compound & space group & case & method & remark & result & expt. \\
\hline
VAu2 & Cmcm & - & rev-vdW-DF2 & - & spin moment of V 1.85 μB & - \\
delta-Y₂S₃ & - & structure from r2SCAN relaxation & r2SCAN0 & - & theoretical band gap 3.33 eV & band gap 2.58 eV (monoclinic) \\
CsCuS6 & P-1 & on the r2SCAN+rVV10 structure & LAK & - & theoretical least direct gap 1.21 eV & band gap 2.2 eV \\
SrBi2Nb2O9 & Cmc21 & - & PBEsol, harmonic, on the crystal relaxed again in that & without LO-TO splitting & highest zone-center phonon 870 cm⁻¹ & - \\
C15 CaAl₂ & No. 227 & - & BEEF-vdW & - & elastic constant C33 115 GPa; elastic constant C44 41.8 GPa; elastic constant C66 41.8 GPa & - \\
gahnite (ZnAl₂O₄) & - & - & PBEsol & - & theoretical band gap 3.98 eV & - \\
Bi4GeTe7 & P-3m1 & - & OFR2 & - & formation energy -0.21 eV per atom & formation enthalpy -231.7 kJ/mol (298 K, EMF) \\
BaAg2SnS4 & I222 & - & PBEsol & - & volume 24.2 Å³ per atom & volume 24.78 Å³/atom (diffraction) \\
Tl4PbTe3 & I4/mcm & on the r2SCAN+rVV10 structure & G0W0@r2SCAN & - & theoretical band gap 0.62 eV & band gap 0.19 eV (tetragonal, single crystal, ellipsometry / UV-vis diffuse reflectance) \\
monoclinic Pb₄(BO₃)₂(SO₄) & No. 14 & - & PBE & - & formation energy -1.65 eV per atom & - \\
type-IX clathrate Ba₆Ge₂₅ & - & - & PBE & - & volume 26.1 Å³ per atom & - \\
orthorhombic Cr₇C₃ & - & - & vdW-DF-cx & - & volume 9.2 Å³ per atom & volume 9.63 Å³/atom (diffraction) \\
CsCl-type CsI & No. 221 & after r2SCAN+rVV10 structural relaxation & G0W0@r2SCAN & - & theoretical least direct gap 6.46 eV & band gap 6.2 eV \\
orthorhombic IrSi & - & - & r2SCANh & - & formation energy -0.82 eV per atom & formation enthalpy -133.89 kJ/mol, or -0.69383 eV/atom \\
hexagonal BaV₆O₁₁ & No. 194 & - & B3LYP & - & theoretical band gap 1.95 eV & - \\
orthorhombic CaSnO₃ & - & - & r2SCAN, corrected for spin-orbit coupling & - & formation energy -2.50 eV per atom & - \\